Computed values

HSEsol predicts that B33 ZrNi [#63] has a unit cell dimension a of 3.198 Å, a unit-cell edge length b of 9.975 Å and a c of 4.018 Å. Experiment gives ZrNi (Cmcm) a = 3.262, b = 9.972, c = 4.103 Å (orthorhombic Cmcm, 300 K, powder XRD, on the paper's own axes).

PBEsol predicts that GdB6 [Pm-3m] has a bulk elastic modulus of 174 GPa. In the lab, it shows a bulk modulus of 190 GPa (single crystal, 298 K, X-ray compression).

SCAN predicts that hafnium tin carbide MAX phase [#194] has a formation energy from the elements of -0.82 eV/atom.

AM05 gives FeB-type titanium monoboride a net spin moment of 0.00 μ_B/atom.

r²SCAN+D3 gives half-Heusler HfPtSn an atomic volume of 21.0 Å^3/atom. Experimentally, HfPtSn (F-43m) has a volume of 20.94 Å³/atom (diffraction).

LAK gives rock-salt silver bromide [#225] an atomic volume of 26.2 Å^3/atom. As measured, it has a volume of 24.07 Å³/atom (diffraction).

r2SCAN gives Magnéli phase V5O9 [#2] an atomic volume of 10.0 Å^3/atom. In experiments on it, the volume is 10.00 Å³/atom (diffraction).

PBE0 gives CsCl-type TiRu an atomic volume of 14.3 Å^3/atom. As measured, it has a volume of 14.42 Å³/atom (diffraction).

PBEsol predicts that 2H-molybdenum diselenide has a static ε_r of 13.8. Experimentally, MoSe2 (P63/mmc) has a static permittivity of 20 (in the basal plane).

B3LYP gives ZrW2O8 [P213] a calculated minimum vertical gap between the valence and conduction bands of 5.57 eV. Measurements on it find a band gap of 4.0 eV (powder).

RPBE predicts that chromium gallium carbide [#194] has a bulk elastic modulus of 149 GPa. Experimentally, it has a bulk modulus of 188 GPa (powder, synchrotron XRD in a diamond anvil cell to 50 GPa).

r²SCANh predicts that BaEu2ZnO5 (barium europium zinc oxide) [#62] has a calculated E_gap of 1.98 eV.

r²SCAN+D4 gives anti-ReO3 copper(I) nitride (remark: the highest polar mode's) a frequency of the q = 0 transverse optical mode of 680 1/cm.

PBE0 predicts that the Mn-Sn compound Mn3Sn [#194] has a formation energy from the elements of -0.05 eV/atom.

r²SCANh gives antimonselite (antimony triselenide) a T_D of 149 K. Measurements on it find a Debye temperature of 240 K (80 K).

r²SCANh predicts that monazite neodymium phosphate has a second-order elastic constant C33 of 206 GPa, a second-order elastic constant C44 of 58.7 GPa and a second-order elastic constant C66 of 55.7 GPa.